Calculated properties

In the lab, FePO4 (Pnma) shows an ordered moment of 4.15 μB (for Fe, at 2 K, by neutron diffraction, on a powder). According to r2SCAN+U, alpha-quartz-type FePO4 (P3121) has a maximum on-site magnetic moment of 3.86 μ_B, a μ_0M of 0.00 T and an energy change from FM to the most stable non-FM ordering of -16 meV per magnetic atom.
At the r²SCAN level, La2Sr3Sb4 (Pnma) shows a calculated band gap E_g of 0.5 eV.
According to r²SCAN, NbAlZnMgO6 (R3) has a ρ of 5.04 g/cc and a crystal binding energy relative to isolated atoms of 5.77 eV atom⁻¹.
According to LDA, PtNi4Co3 (P4/mmm) has a calculated band gap E_g of 0.0 eV.
According to r²SCAN, half-Heusler NiMnSb (F-43m) has a shear modulus μ of 56 GPa and a modulus of elasticity of 144 GPa.
At the r²SCAN level, the (100) surface of NaSbO3 (I41) shows an E_surf of 0.5 J m⁻².
At the r²SCAN level, MgB2O4 (C2/c) shows a ρ of 3.34 g/cc, an E_hull (compound itself excluded from the hull) of 41 meV per atom and a crystal binding energy relative to isolated atoms of 6.33 eV atom⁻¹.
According to r²SCAN, Ga2LaLi3 (C2/m) has a magnetic moment per atom of 0.0 μB/atom.
According to r²SCAN, GeMoO4 (P2/c) has an incompressibility of 244 GPa.
At the r²SCAN level, the (100) face of Cu2BaO2 (I41/amd) shows an E_surf of 0.7 J m⁻².
At the HSE level, TaCsS4 (P-1) shows a magnetic moment per atom of 0.0 μB/atom.
According to r²SCAN, V5Ba2SbAs4 (I4/m) has a shear modulus μ of 25 GPa and a modulus of elasticity of 63 GPa.
According to r²SCAN, Al2Cr3V (P-3m1) has a shear modulus μ of 104 GPa and a modulus of elasticity of 243 GPa.
In the lab, PbI2 (P-3m1) shows a band gap of 2.5 eV. According to r²SCAN, PbI2 (Fm-3m) has a calculated min. direct gap of 2.38 eV.
According to r²SCAN, the (112) face of BeNiW (Pnma) (no spin) has a workfunction of 4.9 eV.
At the r2SCAN+rVV10 level, ZnCrTiSe3S (P4/nmm) shows a ΔH_f of -0.8 eV atom⁻¹.
At the r2SCAN+rVV10 level, BaTlF5 (Pnma) shows a shear modulus μ of 26 GPa and a modulus of elasticity of 69 GPa.
At the r2SCAN+rVV10 level, the (001) face of Mn2Ti3 (I4/mmm) shows a workfunction of 3.7 eV.
According to r2SCAN+DMFT at 600 K with a fixed double counting, paramagnetic, Ca2NiCoN2 (P42/mcm) (double counting: fixed, bands: r2scan, kelvin: 600) has a gap in the paramagnetic DMFT spectral function of 0.0 eV, a largest long-time local moment (z component, paramagnetic DMFT) of 1.30 μ_B and a max. local √⟨m_z²⟩ (DMFT) of 1.73 μ_B.
According to r²SCAN, Ir3ScB2 (P6/mmm) has a ΔH_f of -0.7 eV atom⁻¹.
According to r2SCAN+rVV10, the (10-14) face of TiKTe2 (R-3m) has an E_surf of 0.3 J m⁻².
According to r²SCAN, the (02-21) face of ordered Zr0.5Ti0.5Mn2 (R3m) has an E_surf of 1.9 J m⁻².
According to r2SCAN+U, CrGaFe2O6 (Cm) has a ρ of 5.03 g/cc and an E_hull (compound itself excluded from the hull) of 31 meV per atom.
At the GGA-PBEsol level, AlCo2V3TiB12 (Imm2) (compare: mixture) shows a volume calculated with the PBEsol functional of 7.83 Å³ per atom and an energy of formation ΔE_f (GGA-PBEsol) of -0.656 eV atom⁻¹.
According to r²SCAN, ScMn2BiSrO3 (I4mm) has a magnetic moment per atom of 0.0 μB/atom.
According to r²SCAN, the (001) surface of Nb2V4CrMnSiB4 (P4/mcc) has an E_surf of 3.0 J m⁻².
According to HSE, BiOsO4 (Pnna) has a calculated band gap E_g of 1.6 eV.
According to r²SCAN, MnNdN2 (Pmmn) has an incompressibility of 174 GPa.
According to r²SCAN, Mo5As4 (I4/m) has a shear modulus μ of 90.4 GPa and a modulus of elasticity of 229 GPa.
According to r2SCAN+U, YAlB2O6 (P212121) has a magnetic moment per atom of 0.0 μB/atom.
At the r2SCAN+U level, WTi2O6 (Pnnm) shows a volume per atom of 11 Å³ per atom.
At the r²SCAN level, In2Sr3N4 (I41/acd) (no spin) shows a volume per atom of 18 Å³ per atom.